First-principles data

Ni3In2Bi in P6/mmm was studied in MACE-MPA-0 (machine-learned potential), where its mean atomic volume equals 18.1 A^3/atom.

trigonal Ge₂As₂Te₅ in P3̄m1 (uniaxial strain ε = +1% along [0001]) was studied in rev-vdW-DF2, where its calculated band-gap energy equals 0.30 eV.

γ-TeO₂ (uniaxial strain ε = -2% along [001]) was studied in SG4, where its mean atomic volume equals 14.9 A^3/atom. Experiment gives unstrained TeO2 (P212121) a volume of 15.23 Å³/atom (diffraction).

Within TASK, monoclinic LaScO₃ (lanthanum scandium oxide) in P2/c (same cell size and shape as LaLuO₃) is found to have a calculated band-gap energy of 4.66 eV. Experimentally, unstrained LaScO3 (Pnma) has a band gap of 6.0 eV (onset of optical conductivity).

tetragonal Ti-Mo-Pt compound Ti₂MoPt in P4/mmm was studied in HSE06, where its mean atomic volume equals 15.5 A^3/atom.

Within PBEsol, orthorhombic CaCl₂ in Pnnm is found to have a lowest zone-center optical phonon frequency (negative if imaginary) of 44.47 1/cm, a direction-averaged optical dielectric constant of 2.886 and a static refractive index n(0) averaged over directions of 1.699. When CaCl2 (Pnnm) is measured, the refractive index is 1.52 (at 589 nm, 298 K).

L21 TiCo₂Al was studied in PBEsol, where its net magnetization equals 0.24 μB per atom. Experiment gives TiCo2Al (Fm-3m) a saturation moment per atom of 0.177 μB (at 4.2 or 5 K).

Within r2SCAN, orthorhombic Fe-Pt compound FePt₅ in Cmmm (AFM stacking of FM (001) layers) is found to have an electronic density of states near the Fermi level (within about 0.4 eV) of 0.851 states/eV per atom and a maximum site-projected spin moment of 3.520 Bohr magnetons.

Within BEEF-vdW, tetragonal Ti-W-Al compound TiW₂Al₅ in P4/mmm is found to have a mean atomic volume of 15.4 A^3/atom.

Within r2SCAN+rVV10, triclinic C₁₆H₁₂N₂O₈PtS₄ in P1̄ (under 8 GPa) (remark: doubtful) is found to have an orientationally averaged effective hole mass (harmonic average) of 5.654 m_0.

BaSrInVO6 in F-43m was studied in LDA (VWN), where its calculated band-gap energy equals 1.68 eV.

Within HISS, rutile NbO2 in P42/mnm is found to have a mean atomic volume of 11.5 A^3/atom. Experiment gives NbO2 (I41/a) a volume of 11.59 Å³/atom (diffraction).

Within LDA, cubic SrCu₃Ge₄O₁₂ in Im3̄ (remark: doubtful: it includes the strain energy of another functional's geometry) is found to have a formation energy of -1.74 eV atom⁻¹.

Within PBEsol, hexagonal Ti₄GeC₂P in P6̄m2 is found to have an electronic density of states near the Fermi level (within about 0.2 eV) of 0.384 states/eV per atom.

Within r2SCAN+D3(BJ), monoclinic C₄Br₂F₆Te in C2/c (under 3 GPa) is found to have a mean atomic volume of 15.3 A^3/atom.

monoclinic AgAlSe₂O₈ in C2/m (under 4 GPa) was studied in PBEsol, where its mean atomic volume equals 12.0 A^3/atom.

Within PBEsol, tetragonal LaIrPtSi₂ (lanthanum iridium platinum silicide) in P4/nmm is found to have an incompressibility of 172 GPa.

trigonal TaNb₆WC₄ (tantalum niobium tungsten carbide) in P3m1 was studied in rev-vdW-DF2, where its electronic density of states near the Fermi level (within about 0.4 eV) equals 0.441 states/eV per atom.

Within PBEsol, monoclinic Ta-Ir-Ni compound Ta₂IrNi₈ in C2/m is found to have an electronic density of states near the Fermi level (within about 0.4 eV) of 1.018 states/eV per atom, a Hill shear modulus of 95.44 GPa, a Young's modulus E in the Hill approximation of 253.8 GPa, a ν_H of 0.330, a polycrystalline longitudinal sound velocity of 5.379 km s⁻¹ and a speed of sound (shear waves, polycrystal) of 2.712 km s⁻¹.

trigonal ScSb₅Te₉ in P3m1 was studied in r2SCAN+D3(BJ), where its mean atomic volume equals 32.3 A^3/atom.

monoclinic Mg₂Al₂MnS₆ (magnesium aluminum manganese sulfide) in C2/m was studied in PBEsol+SOC, where its maximum site-projected spin moment equals 4.256 Bohr magnetons and its maximum on-site orbital magnetic moment (absolute value) equals 0.004 Bohr magnetons.

Within HSE06, hexagonal Ta-Zn compound TaZn₃ in P6̄m2 is found to have a Debye characteristic temperature from elastic data of 303.4 K.

rhombohedral TiV₂MoO₆ (titanium vanadium molybdenum oxide) in R3 was studied in r2SCAN (remark: doubtful), where its reflectance at 589 nm equals 39.09 %, its refractive index n (λ = 589 nm) equals 2.715, its k at 589 nm equals 2.007, its refractive index n (λ = 193 nm) equals 2.193 and its k at 193 nm equals 0.913.

Within MACE-MPA-0 (machine-learned potential), trigonal Pb₃SnCd₂Se₆ (lead tin cadmium selenide) in P3̄m1 is found to have a mean atomic volume of 27.4 A^3/atom.